1. Hf3CN (space group R32): DFT (PBEsol) electronic DOS in a window of about ±0.4 eV centered on the Fermi energy 0.552 states/eV per atom
2. ZnCdHg2S4 (space group Pm), 1 + 1 superlattice: PET-MAD-S 1.6 (machine-learned potential) Voigt–Reuss–Hill shear modulus 17.56 GPa, polycrystalline Young's modulus (Hill) 47.99 GPa, maximum phonon frequency at Γ (simulation cell) 309.5 cm-1
3. MoSTe, nanosheet, two layers, parallel, S over a hollow: DFT-LDA binding energy per unit area between the two layers 0.213 J/m^2
4. In$_2$Ga$_2$P$_2$BiSb (space group P3m1), 1 + 1 superlattice: PET-MAD-S 1.6 (machine-learned potential) elastic tensor component C$_{44}$ 20.43 GPa, ν$_{VRH}$ 0.309, aggregate compressional wave velocity V$_P$ 3.650 km/s, polycrystalline transverse sound velocity 1.918 km/s, Debye temperature Θ$_D$ from the average sound velocity 210.2 K
5. CaCoO2 (space group P4/mmm): BLYP enthalpy of formation -2.09 eV atom⁻¹
6. BaSrCd4As4 (space group P-3m1), 2 + 2 superlattice: r2SCAN meta-GGA density ρ 6.027 g/cm³, ⟨d$_{NN}$⟩ 2.847 Å, unit cell dimension a 4.518 Å, c-axis lattice parameter 30.37 Å, mean Ba–neighbor distance (6 nearest neighbors) 3.316 Å, mean Sr–neighbor distance (6 nearest neighbors) 3.203 Å
7. Sn2S3Te (space group C2): r2SCAN meta-GGA effective mass of electrons 0.35 m_e
8. ordered Al$_{0.5}$Ga$_{0.5}$Sb (space group P3m1): rSCAN (remark: doubtful: it includes the strain energy of another functional's geometry) enthalpy of formation -0.26 eV atom⁻¹
9. strontium selenite (space group P2$_1$/m): DFT (PBEsol) enthalpy of formation -1.97 eV atom⁻¹; vs experiment: SrSeO3 (phase not stated): formation enthalpy -250.4 kcal/mol (298 K)
10. gallium aluminum bismuth antimonide (GaAlBiSb) (space group P3m1), 1 + 1 superlattice: DFT (PBEsol) calculated VBM–CBM gap 0.00 eV
11. ordered Mg$_{0.5}$Zn$_{0.5}$O (space group P4/mmm): HSE06@PBE calculated VBM–CBM gap 3.73 eV; vs experiment: Mg0.5Zn0.5O (alloy): band gap 4.5 eV (film)
12. ordered LaAl$_{0.5}$Ga$_{0.5}$O$_3$ (space group P4/mmm), 2 + 2 superlattice: DFT (PBEsol) density ρ 7.011 g/cm³, ⟨d$_{NN}$⟩ 2.055 Å, unit cell dimension a 3.820 Å, c-axis lattice parameter 15.28 Å, mean Al–neighbor distance (6 nearest neighbors) 1.894 Å, mean Ga–neighbor distance (6 nearest neighbors) 1.926 Å
13. ordered Cd$_{0.25}$Hg$_{0.25}$Zn$_{0.5}$S (space group P3m1), 1 + 1 superlattice: LDA (VWN) harmonic mean of the directional hole effective masses 0.284 m_e
14. barium zirconium lead oxide (Ba$_2$ZrPbO$_6$) (space group P4/mmm), 1 + 1 superlattice: MACE-MPA-0 (machine-learned potential) bulk modulus 119 GPa
15. zirconium sulfocarbide MAX phase: r2SCAN meta-GGA enthalpy of formation -1.59 eV atom⁻¹
16. potassium aluminum tetrafluoride (space group I$\bar{4}$m2): rSCAN (remark: doubtful: it includes the strain energy of another functional's geometry) enthalpy of formation -3.54 eV atom⁻¹
17. InAlSbP (space group Pmm2): RPBE calculated VBM–CBM gap 0.42 eV
18. zinc manganese sulfide (ZnMnS$_2$) (space group P3m1): PET-OMat-S (machine-learned potential) cell volume per atom 21.3 Å^3/atom
19. ordered Hf$_{0.25}$Zr$_{0.25}$Ti$_{0.5}$Si$_{0.5}$Ge$_{0.5}$ (space group Pm), 1 + 1 superlattice: r²SCAN+rVV10 calculated VBM–CBM gap 0.00 eV
20. chalcopyrite silver aluminum disulfide (space group I$\bar{4}$2d): PW91 cell volume per atom 21.9 Å^3/atom; vs experiment: volume 20.80 Å³/atom (diffraction)
21. Zn$_2$PBr, nanosheet, two layers, turned 180°, Br over P: RPBE calculated VBM–CBM gap 0.30 eV
22. H$_2$Cd$_2$O$_2$BrCl (space group P3m1), 1 + 1 superlattice: DFT-LDA (remark: doubtful: it includes the strain energy of another functional's geometry) enthalpy of formation -1.28 eV atom⁻¹
23. SnSSe, nanosheet, two layers, turned 180°, Se over Sn: revPBE+D3 (remark: doubtful) ionisation energy 6.57 eV
24. MgSO (space group R3m): DFT (PBEsol) enthalpy of formation -1.30 eV atom⁻¹